Calculated properties

DFT (r2SCAN) gives Ni4Sb (C2/m, no. 12) a heat of formation of -0.1 eV atom⁻¹. DFT (r2SCAN) predicts that C15 ZrV2 has a heat of formation of 0.1 eV atom⁻¹. r2SCAN+rVV10 predicts that BiSCl (R-3m) has a heat of formation of -0.7 eV atom⁻¹. Experimentally, BiSCl (Pnma) has a formation enthalpy of -208 kJ/mol (give or take 0.023, at 298 K, from decomposition pressures). DFT (r2SCAN) predicts that ThCr2Si2-type TlCo2S2 has a heat of formation of -0.4 eV atom⁻¹.